Computed values

According to DFT (PBEsol), Sn2Mn3 (Pnma) (-0.75% biaxial strain in the (001) plane) has a distance from tin to the furthest atom in its first coordination sphere of 3.145 Å and an ε_⊥ (normal to the (001) plane) of 0.525 %. At the PET-MAD-S 1.6 (machine-learned potential) level, ZnRb2Po2 (Ibam) (remark: without LO-TO splitting) shows a highest phonon wavenumber at q = 0 (without LO–TO splitting) of 175 1/cm. According to revTPSS, In2CaTe4 (I422) has a conduction-band effective mass of 0.23 m0. According to OFR2, NiPd2RhFe4 (P4/mmm) has a DOS within ~0.2 eV of E_F of 0.731 states/eV per atom, a degree of spin polarisation around E_F of -44.02 % and a maximum site-projected spin moment of 2.866 Bohr magnetons. At the r2SCAN meta-GGA level, zircon VLuO4 shows a G_VRH of 56.84 GPa, a Young's modulus E in the Hill approximation of 151.5 GPa, a C11 of 275.3 GPa, a C12 of 56.58 GPa and a C13 of 94.08 GPa. At the PET-MAD-S 1.6+D3(BJ) (machine-learned potential) level, MoWSSe2Te (P3m1) shows a cell volume per atom of 21.0 Å³ per atom. According to PET-MAD-S 1.6 (machine-learned potential), C14H18Br2I2N2 (P-1) has a cell volume per atom of 13.4 Å³ per atom. In the lab, C14H18Br2I2N2 (P-1) shows a volume of 12.17 Å³/atom (120 K, diffraction). According to DSH, InAlP2 (P3m1) (on the lattice of InAlAs2) has a calculated energy band gap of 1.79 eV. When Al0.5In0.5P (alloy, F-43m) is measured, the smallest direct gap is 2.69 eV (film, 5 K). According to DFT (PBEsol), Au2HgSiSSe3 (Cm) (remark: doubtful: it relaxed to a cell whose proportions differ from the given one's by over 8%) has a conduction-band effective mass of 0.36 m0. At the r2SCAN+rVV10 level, Pb4H8N2S2 (C2/c) shows an average of the 2 shortest interatomic distances from the Pb site of 2.147 Å. At the HSE12s level, LaAs (Pm-3m) shows a DOS within ~0.2 eV of E_F of 0.259 states/eV per atom and an average electron speed at the Fermi level of 5.090 10⁵ m/s. According to MACE-MPA-0 (machine-learned potential), Zr4Mg5 (I4/mmm) (+1% biaxial strain in the (110) plane) has an E_strained − E_unstrained of 1.027 meV/atom and a mean biaxial stress (tension positive) of 0.706 GPa. At the DFT (PBEsol) level, PbGa2BaO6 (R-3) shows a cell volume per atom of 15.5 Å³ per atom. According to HSE06 hybrid DFT, Sn2ScN3 (P-3m1) has a calculated energy band gap of 0.00 eV. According to DFT (PBEsol), Hg2SrBaSb2 (P-3m1) has a DOS within ~0.2 eV of E_F of 0.328 states/eV per atom. At the r2SCAN meta-GGA level, Be2Cd3STe4 (Cm) shows a bulk modulus of 49 GPa. According to r2SCAN+D3(BJ), CFN (Imm2) (at 2 GPa) (remark: doubtful) has an a of 3.465 Å and a b-axis lattice constant of 4.529 Å. At the SevenNet-l3i5 (machine-learned potential) level, TiMn2Fe5 (I4/mmm) (+3% biaxial strain in the (001) plane, other dimensions held) shows an E_strained − E_unstrained of 29.57 meV/atom and a mean biaxial stress (tension positive) of 14.18 GPa. According to TM, NiPtFe (Amm2) has a DOS within ~0.2 eV of E_F of 0.689 states/eV per atom, a degree of spin polarisation around E_F of -59.25 % and a maximum site-projected spin moment of 2.933 Bohr magnetons. At the MS1 level, Al4Ga2Sb5P (P3m1) shows a calculated energy band gap of 0.43 eV. According to MACE-MPA-0 (machine-learned potential), Cd2InSbO6 (R3) has a G_VRH of 58.77 GPa, a Young's modulus E in the Hill approximation of 154.9 GPa, a C11 of 257.4 GPa, a C12 of 130.9 GPa, a C13 of 92.73 GPa and a C33 of 169.6 GPa. At the r2SCAN meta-GGA level, GaLi7 (P-1) shows a ΔE_f of -0.12 eV/atom. At the SCAN level, gamma-MoC (-2% uniaxial strain along [1-100]) shows a DOS within ~0.2 eV of E_F of 0.196 states/eV per atom, an average electron speed at the Fermi level of 5.795 10⁵ m/s, an E_strained − E_unstrained of 7.252 meV/atom and an axial stress under uniaxial loading (tensile positive) of -12.04 GPa. According to r2SCAN meta-GGA, VTi2Si3 (Amm2) (+0.5% biaxial strain in the (010) plane) has a DOS within ~0.2 eV of E_F of 0.543 states/eV per atom, an E_strained − E_unstrained of 0.380 meV/atom and a mean biaxial stress (tension positive) of 1.158 GPa. According to DFT (PBEsol), Mn3Si2 (R-3m) has a magnetic moment of 0.59 μB per atom. At the vdW-DF level, Na5H4F (R-3m) (-0.5% biaxial strain in the (0001) plane) shows a cell volume per atom of 14.1 Å³ per atom. According to HSE06 hybrid DFT, RbGeCl3 (Amm2) has an energy per atom referenced to the R-3 structure of 17.60 meV/atom. At the HSE06 hybrid DFT level, AlNiCoTi (P4_222) shows a cell volume per atom of 12.3 Å³ per atom. At the HSE06+D3(BJ) level, Br (Immm) (remark: doubtful: it includes the strain energy of another functional's geometry) shows an energy per atom referenced to the Cmce structure of 210.8 meV/atom. According to SevenNet-l3i5 (machine-learned potential), Zr3PO (R3c) (R3 order with 100% unlike pairs) (remark: doubtful: it relaxed to a cell whose proportions differ from the given one's by over 8%) has an E_rel (reference: R-3 ordering, 25% unlike pairs) of -8.764 meV/atom. According to PET-MAD-S 1.6 (machine-learned potential), C40 TiSi2 has a cell volume per atom of 13.9 Å³ per atom. When TiSi2 (Fddd) is measured, the volume is 14.14 Å³/atom (diffraction). According to r2SCAN+rVV10, O (P4_2/mnm) has a maximum site-projected spin moment of 0.831 Bohr magnetons.